Calculated properties

Formula; Space group; System; observed; Method; Remark; Result
Mn3Sn; P63/mmc, No. 194; (0001) biaxial strain, ε = +0.8%; -; DFT (PBEsol); -; volume 13.4 Å³ per atom
ZrSnSe4; P2/m, No. 10; +3% biaxial strain parallel to (100), zero out-of-plane strain; -; DFT-LDA; doubtful: the k-mesh, or the interpolation on it, may be too coarse; density of states within about 0.2 eV of the Fermi level 0.267 states/eV per atom
NaCl-type SrO; -; under an applied pressure of 2 GPa; SrO (Fm-3m) at ambient pressure: volume = 17.01 Å³/atom (diffraction); PET-MAD-S 1.6 (machine-learned potential); -; volume 16.9 Å³ per atom
ordered FeSe0.5Te0.5; -; isolated sheet; -; DFT-LDA; -; largest spin moment on one atom 0.000 μB